Simulation summary

HSE06+D3 gives YFe3 [R-3m] a spin moment of Y of 0.62 μB and a spin moment of Fe of 3.11 μB. When it is measured, the ordered moment is 1.77 μB (polycrystal, for Fe, 2 K, mean over Fe sites).